Simulation summary

Crystal; Symmetry; System; Theory; Remark; Result; expt.
YPd4Cu2Si; R-3m; +1.5% biaxial strain in the (0001) plane; HSE06; -; volume 15.5 Å³ per atom; -
PdSiP2; Ima2; -; PBEsol; -; energy of formation -0.23 eV per atom; -
niobium monotelluride (NbTe); P6_3/mmc; +2% biaxial strain in the (11-20) plane; TPSS; -; "density of states within about 0.2 eV of the Fermi level 0.546 states/eV per atom; mean Fermi velocity 3.497 10⁵ m/s"; -
Au2AlGaO4 (gold aluminum gallium oxide); R-3m; -; LDA; -; lowest optical phonon at the zone centre (negative if imaginary) 57.79 cm⁻¹; -
lead carbonate (PbCO3); Pmmn; -; r2SCAN+rVV10; doubtful: two programs disagree under rev-vdW-DF2; mean electron mass 1.54 electron masses; -
Sr5CaO6 (strontium calcium oxide); C2/m; -1% biaxial strain in the (010) plane; HSE06; -; "longest distance from O to its first shell of neighbours 2.624 Å; strain normal to the (010) plane 0.642 %"; -
MgMn3Se2Te2; P3m1; on the lattice of MgZn3Se2Te2; PBEsol+DMFT; -; "largest lasting moment of a d shell in the paramagnet 4.795 μB; largest instantaneous moment of a d shell 4.816 μB"; -
beta-SnSe; Cmcm; -; r2SCAN+rVV10; -; volume 26.5 Å³ per atom; SnSe (Fm-3m): volume = 27.27 Å³/atom (diffraction)
MgCdTeSe; P4/mmm; -; r2SCAN; -; density of states within about 0.2 eV of the Fermi level 0.094 states/eV per atom; -
Eu2MgZnAl6 intermetallic; C222; -1.5% biaxial strain in the (100) plane; HSE06; -; net moment 1.41 μB per atom; -
C46H26Br6N8O12; P-1; -; SOGGA; doubtful; hole mass (harmonic mean over directions) 7.941 m_e; -
BaPbNCl; Pmm2; -; MACE-MPA-0 (machine-learned potential); -; volume 29.5 Å³ per atom; -